cubic Ru$_3$Si [Fm$\bar{3}$m, no. 225] by revPBE → density of states within about 0.2 eV of the Fermi level 1.283 states/eV per atom, mean Fermi velocity 2.429 10⁵ m/s, spin polarisation near the Fermi level 8.06 %, largest spin moment on one atom 0.991 μB
trigonal Cd$_4$SeTe$_3$ [P3m1, no. 156], biaxial ε$_∥$ = -2%, (0001) plane by bond-order (force field) → energy relative to the unstrained cell 5.964 meV/atom, mean in-plane stress, positive in tension -1.451 GPa
rhombohedral zinc metasilicate (ZnSiO$_3$) [R32, no. 155] by rigid-ion Morse (force field) → bulk modulus 220 GPa [experimental value: ZnSiO3 (ilmenite): bulk modulus 216 GPa (K' assumed 4, static compression XRD)]
2H-barium manganite [P6$_3$/mmc, no. 194], magnetic moments reversed on every other (0001) plane by PBEsol → magnetic moment 0.00 μB/atom
monoclinic AlGaSb$_2$ [Cm, no. 8] by r2SCAN → formation energy -0.24 eV/atom
rhombohedral V$_2$CSi [R$\bar{3}$m, no. 166], biaxial ε$_∥$ = +0.75%, (0001) plane by PBEsol → lattice constant a 2.893 Å, lattice constant c 18.92 Å, density 5.159 g/cm³, mean distance to the nearest neighbour 2.162 Å, shortest distance from Si to its first shell of neighbours 2.645 Å, longest distance from Si to its first shell of neighbours 2.893 Å
orthorhombic Ga$_3$InP$_3$Sb [Pmm2, no. 25], [100] axis strained uniaxially by +1.2% by PBE → longest distance from P to its first shell of neighbours 2.585 Å, mean transverse strain -0.255 %
cubic Ni$_9$Li$_7$Sb$_8$ [Fm$\bar{3}$m, no. 225] by PBE → largest spin moment on one atom 0.000 μB
rhombohedral magnesium metasilicate (MgSiO$_3$) [R32, no. 155], [1$\bar{1}$00] axis strained uniaxially by -1.2% by PBE → electron effective mass 0.38 m_e
carbon (C), free-standing 2D crystal by PBE+D3(BJ) → work function 4.25 eV
barium calcium zirconium oxide BaCaZr2O6 [P4/mmm, No. 123] by PBEsol (remark: doubtful: it includes the strain energy of another functional's geometry) → formation energy -3.27 eV/atom
orthorhombic HfGeSi$_2$O$_8$ [Imm2, no. 44] by AM05 → computed smallest direct gap 2.718 eV
indium gallium aluminum antimonide In2GaAlSb4 [P-4m2, No. 115] by B3PW91 → computed band gap 1.06 eV
GaAl2N3 [C222], at 5 GPa by PBEsol → hole mass (harmonic mean over directions) 0.624 m_e
monoclinic Sn$_2$Hf$_2$S$_7$Se [Cm, no. 8], [001] axis strained uniaxially by +1% by r2SCAN → energy relative to the unstrained cell 0.440 meV/atom, uniaxial stress, positive in tension 0.667 GPa
orthorhombic Ni$_2$PtFe [Pmma, no. 51], [100] axis strained uniaxially by +2.4% by RPBE → magnetic moment 1.21 μB/atom
Pb2GaSbO6 [P4/mmm], +2% biaxial strain in the (100) plane by r2SCAN+rVV10 → volume 12.7 Å³/atom
monoclinic WTi$_3$Si$_2$V$_2$ [Pm, no. 6] by MACE-MPA-0 (machine-learned potential) (remark: doubtful) → bulk modulus 148 GPa
rhombohedral CdMgS$_2$ [R$\bar{3}$m, no. 166] by PBEsol (remark: doubtful) → hole mass (harmonic mean over directions) 0.738 m_e
vacancy-ordered double perovskite potassium hexachlorotitanate [Fm$\bar{3}$m, no. 225] by PBEsol → lowest optical phonon at the zone centre (negative if imaginary) -25.69 cm⁻¹, mean electronic relative permittivity 3.566, long-wavelength refractive index (mean over directions) 1.889, birefringence (extraordinary less ordinary index) 0.000
tetragonal CdCaF$_4$ [P4/mmm, no. 123], (100)-plane biaxial strain: +1.6%, cell clamped out of plane by LDA (remark: doubtful) → lowest optical phonon at the zone centre (negative if imaginary) 127.8 cm⁻¹
W2Se3Te, sheet, +2% biaxial strain in its plane by LDA+SOC (remark: doubtful) → ionization potential 5.29 eV
triclinic HfSn$_2$TiO$_8$ [P$\bar{1}$, no. 2] by BLYP (remark: doubtful: it includes the strain energy of another functional's geometry) → formation energy -2.41 eV/atom
tetragonal SnZrPb$_2$O$_6$ [P4/mmm, no. 123] by LDA → volume 13.6 Å³/atom
monoclinic In$_2$Cu$_2$S$_3$Se [C2, no. 5] by PBEsol (remark: doubtful: the gap is so narrow that the bands may be crossed or inverted) → computed smallest direct gap 0.026 eV [experimental value: CuInSe0.5S1.5 (alloy, I-42d): band gap 1.33 eV (film, 295 K, optical transmission)]
monoclinic Si$_8$C$_3$Ge$_5$ [Pm, no. 6], P = 8 GPa by r2SCAN → density of states within about 0.4 eV of the Fermi level 0.117 states/eV per atom
Mn [Fmmm] by MEAM (force field) (remark: doubtful) → volume 12.5 Å³/atom [experimental value: Mn (I-43m): volume 12.20 Å³/atom (diffraction)]
monoclinic ZnMgO$_2$ [C2/m, no. 12], [100] axis strained uniaxially by -3.6% by PBEsol (remark: doubtful) → hole mass (harmonic mean over directions) 0.926 m_e
LaInGa [P-6m2] by PBE (remark: doubtful: it includes the strain energy of another functional's geometry) → formation energy -0.55 eV/atom
tetragonal NbAlPb$_2$O$_6$ [P4/mmm, no. 123], (001)-plane biaxial strain: +2%, cell clamped out of plane by HSE06@PBE → computed band gap 2.50 eV
Fe3Si [Fm-3m] by PBE → lattice constant a 5.600 Å, density 7.399 g/cm³, mean distance to the nearest neighbour 2.425 Å, shortest distance from Si to its first shell of neighbours 2.425 Å, longest distance from Si to its first shell of neighbours 2.425 Å [experimental value: a = 5.67 Å (gupeiite), density 7.191 g/cm³ (single crystal, 293 K)]
trigonal ZnCdO$_2$ [P3m1, no. 156] by PBEsol → volume 13.9 Å³/atom